DFT results

compound & space group & system & theory & remark & result & experiment \\
\hline
Mn3SnC & Pm-3m & +1% (001) biaxial strain & PBE & - & net magnetic moment μ 0.65 Bohr magnetons per atom & unstrained Mn3SnC (cubic antiperovskite, Pm-3m): saturation moment per atom = 0.234 μB (powder, 5 K, SQUID magnetization) \\
ordered Ge0.2Si0.8C & I-4 & -1% [110] uniaxial strain & PBEsol & - & average volume per atom 10.6 Å³ per atom & - \\
Sr3HfTiO7 & I4mm & +1% (110) biaxial strain & r2SCAN & - & theoretical energy gap 2.27 eV & - \\
In2GeSiO7 & Cm & - & MACE-MPA-0 (machine-learned potential) & without LO-TO splitting & highest phonon wavenumber at q = 0 (without LO–TO splitting) 1009 cm-1 & - \\